Computed values

When TlGaBi2 (P4/mmm) is calculated with PBEsol, the volumetric mass density is 10.50 g/cm³, the average nearest-neighbour interatomic distance is 3.219 Å, the a-axis lattice constant is 3.579 Å, the unit cell dimension c is 8.545 Å and the mean distance d_avg of the 10 nearest atoms from the Ga site is 3.210 Å. We ran PBEsol on SnGeSb4Te8 (Cm) (biaxially strained by -2.4% in the (001) plane) and found that its longest center-to-vertex distance in the Sn coordination polyhedron is 3.306 Å and its (001) out-of-plane strain is 1.848 %. In experiments on Cs2PdF6 (Fm-3m), the volume is 20.25 Å³/atom (diffraction). We ran LDA on Cs2PdF6 (Fm-3m) and found that its volume is 18 Å³ per atom. When Ge3Si (P3m1) is calculated with Tersoff (force field) (remark: without LO-TO splitting), the ω_max(Γ) is 427 1/cm. We ran r2SCAN on WMo2N3 (C2/m) ([100], [010] shear strain component = +1.8%) and found that its density of states within about 0.4 eV of the Fermi energy is 0.446 states/eV per atom, its strain energy Es is 2.633 meV atom⁻¹ and its shearing stress is 4.685 GPa. When Bi4FeAl7O18 (P2) is calculated with PBE+U, the a-axis lattice constant is 7.816 Å, the unit-cell edge length b is 5.823 Å, the unit cell dimension c is 8.300 Å and the angle between the a and c axes of the conventional cell is 90.10 deg. When Ga3AlAs4 (P3m1) (+1% biaxial strain in the (0001) plane) is calculated with GFN1-xTB (tight binding), the strain energy Es is 1.817 meV atom⁻¹ and the direction-averaged in-plane stress σip (positive for tension) is 1.161 GPa. When Ca3NiReSe7 (I4mm) (at 3 GPa) is calculated with PBEsol, the relative change in volume ΔV/V0 is -5.635 %. When IrNi3Ge2Si2 (Pm) (biaxially strained by +2% in the (001) plane) is calculated with PBE, the longest center-to-vertex distance in the Si coordination polyhedron is 2.828 Å and the (001) out-of-plane strain is -2.110 %. We ran MACE-MPA-0 (machine-learned potential) on Ba2BiNbO6 (Pmm2) (remark: without LO-TO splitting) and found that its ω_max(Γ) is 705 1/cm. We ran PBE on NbMoCN (P3m1) (ordered P3m1 structure with 25% unlike-atom pairs) and found that its density of states within about 0.4 eV of the Fermi energy is 0.366 states/eV per atom. When C15 TaV2 (Fd-3m) (biaxially strained by +3.6% in the (001) plane) is calculated with PET-OMAD-S (machine-learned potential) (remark: without LO-TO splitting), the ω_max(Γ) is 363 1/cm. When BaSrZr2O6 (Amm2) is calculated with rigid-ion Morse (force field) (remark: doubtful), the volume is 15 Å³ per atom. When Ti3S5Se (P3m1) is calculated with PBE+D3(BJ) (remark: without LO-TO splitting), the ω_max(Γ) is 395 1/cm. We ran PET-MAD-S 1.6 (machine-learned potential) on InGaP2 (R-3m) and found that its volume is 19 Å³ per atom. When a sheet of TaMoS4 is calculated with PBE, the formation energy per atom is -1.0 eV/atom. We ran PBE+D3 on In2SeS (P-6m2) and found that its B0 is 30 GPa. We ran WC on Co7Si4 (P-6m2) (spin-unpolarized) (remark: doubtful: it includes the strain energy of another functional's geometry) and found that its energy relative to the ferromagnetically initialized state is 4.83 meV per Co atom. When Pb2ZrTiO4S2 (I4mm) is calculated with LDA (remark: without LO-TO splitting), the ω_max(Γ) is 734 1/cm. When Fe5Co4Pt (P4/mmm) is calculated with WC, the density of states within about 0.2 eV of the Fermi energy is 0.662 states/eV per atom, the spin polarization near the Fermi level is -53.28 % and the largest local spin magnetic moment μ_spin is 2.905 μ_B. We ran PBEsol on Y4PS3 (Pm-3m) and found that its volume is 21 Å³ per atom. We ran HSE06@PBE on Zn4GeSi3P8 (P-4) and found that its calculated Eg is 2.0 eV. Experiment gives CuCl (F-43m) a band gap of 3.3 eV. When wurtzite copper(I) chloride is calculated with HSEsol, the calculated Eg is 2.3 eV. When Cd2SnGeO6 (R3) (pressure: 8 GPa) is calculated with B3LYP, the calculated direct band gap is 3.033 eV. When B2NP (P-6m2) (pressure: 1 GPa) is calculated with r²SCAN+D3(BJ), the orientationally averaged effective hole mass (harmonic average) is 0.115 m₀. We ran LDA on ScSbSeTe2 (Cm) (remark: doubtful) and found that its electron band mass is 0.70 m₀. When BiNiWO6 (C2/m) is calculated with PBE+U, the net spin moment is 0.2 μB/atom. When unstrained FeCl2 (hexagonal, R-3m) is measured, the density is 3.16 g/cm³ (298 K). When CdI2-type ferrous chloride (biaxially strained by -3% in the (0001) plane) is calculated with rev-vdW-DF2, the a-axis lattice constant is 3.368 Å, the unit cell dimension c is 5.945 Å, the volumetric mass density is 3.603 g/cm³, the average nearest-neighbour interatomic distance is 2.428 Å, the shortest Cl–neighbor distance in the first coordination shell is 2.428 Å and the longest center-to-vertex distance in the Cl coordination polyhedron is 2.428 Å. When TiHf3C3N (R3m) (biaxially strained by +0.5% in the (0001) plane) is calculated with LDA, the density of states within about 0.2 eV of the Fermi energy is 0.193 states/eV per atom. As measured, unstrained Co (P63/mmc) has a band gap of 0 eV (a metal, no gap). When hcp cobalt (+3.6% equibiaxial strain in (0001), other strain components zero) is calculated with r2SCAN, the calculated Eg is 0.0 eV. We ran PBE+U on MgCo2O3 (Immm) and found that its volume is 10 Å³ per atom. When NbMoCo6 (P-6m2) is calculated with r2SCAN (remark: doubtful: it includes the strain energy of another functional's geometry), the formation energy per atom is 0.0 eV/atom.